Simulation summary

half-Heusler YNiBi, +3% (001) biaxial strain, out-of-plane dimension fixed | r2SCAN+rVV10 (remark: without LO-TO splitting) | highest-frequency Γ mode without LO–TO splitting 173 cm-1
InAlAsSb in Pmm2 | PET-OMat-S (machine-learned potential) | ΔH_f -0.21 eV atom⁻¹
trigonal tungsten zirconium selenide WZrSe4 in P3m1, No. 156 | SevenNet-0 (machine-learned potential) (remark: doubtful: it includes the strain energy of another functional's geometry) | ΔH_f -0.87 eV atom⁻¹
monoclinic hafnium tin sulfide HfSnS4 in P2/m, No. 10 | PBE+D3(BJ) | D_calc 5.303 g/cm^3 | ⟨d_NN⟩ 2.547 Å | lattice parameter a 5.781 Å | lattice parameter b 3.623 Å | c 6.363 Å | conventional-cell β 91.58 °
monoclinic Hg4Zn4S5Se3 in Cm, No. 8, +1% [100] uniaxial strain | PBEsol | lattice parameter a 15.20 Å | lattice parameter b 4.012 Å | c 14.03 Å | D_calc 6.466 g/cm^3 | ⟨d_NN⟩ 2.403 Å | min. Hg–1NN distance 2.526 Å
Li4Nb3Mn3Te2O16 in Cm, +2.4% uniaxial strain along [010] | PBE (remark: not the ground state) | volume per atom 12.7 A^3/atom
monoclinic SnGeTe2 in C2, No. 5 | HSE06 | calculated bandgap energy 0.20 eV
cubic titanium in Fm-3m, No. 225 | GFN1-xTB (tight binding) | isotropic aggregate V_P 7.366 km s⁻¹ | S-wave velocity of the polycrystalline material 3.769 km s⁻¹ | Debye temperature from elastic constants 476.7 K; vs measured: Ti (P63/mmc): longitudinal speed of sound = 6.07 km/s (polycrystal, 295 K), Debye temperature = 420 K (low-temperature value); Ti (hcp, P63/mmc): transverse speed of sound = 3092 m/s, or 3.092 km/s (polycrystal)
tetragonal Ru-Ni-Al compound RuNiAl2 in P4/mmm, No. 123, +2% (110) biaxial strain, out-of-plane dimension fixed | PBEsol | ⟨d_NN⟩ 2.549 Å | min. Al–1NN distance 2.548 Å | maximum distance from Al to its first-shell neighbors 3.001 Å
tetragonal hafnium niobium oxide Hf3Nb2O10 in I4/mmm, No. 139, (001) plane strained biaxially by +2.4% | r2SCAN | out-of-plane strain normal to (001) -1.097 %
cubic Mg-Ce-La compound Mg2CeLa in Fm-3m, No. 225, (001) plane strained biaxially by +0.5% | PBEsol | D_calc 4.755 g/cm^3 | ⟨d_NN⟩ 3.337 Å | min. Mg–1NN distance 3.337 Å | maximum distance from Mg to its first-shell neighbors 3.337 Å | out-of-plane strain normal to (001) -0.650 %
monoclinic indium gallium oxide InGaO3 in Cm, No. 8 | PBE | volume per atom 12.7 A^3/atom; vs measured: InGaO3 (P63/mmc): volume = 11.42 Å³/atom (diffraction)
6H-silicon carbide, initial space group P63mc | PBE (remark: doubtful: it includes the strain energy of another functional's geometry) | ΔH_f -0.32 eV atom⁻¹; vs measured: formation enthalpy = -65.2 kJ/mol (6H, 298 K)
Bi2Sb2Se3Te3 in Pm | PBE+D3(BJ) | lattice parameter a 7.282 Å | lattice parameter b 4.206 Å | c 10.02 Å | D_calc 7.144 g/cm^3 | ⟨d_NN⟩ 2.946 Å | conventional-cell β 104.0 °
tetragonal Mn-Co-Au compound Mn2CoAu in P4/mmm, No. 123, shear strain of +5.4% between the [110] and [001] directions | PBE (remark: not the ground state) | net spin moment 2.22 Bohr magnetons per atom
monoclinic HfTi3Si3Ge in Pm, No. 6, +3.6% (010) biaxial strain, out-of-plane dimension fixed | PET-OMAD-S (machine-learned potential) | E_strain 36.32 meV atom⁻¹ | average in-plane stress (tensile positive) 9.707 GPa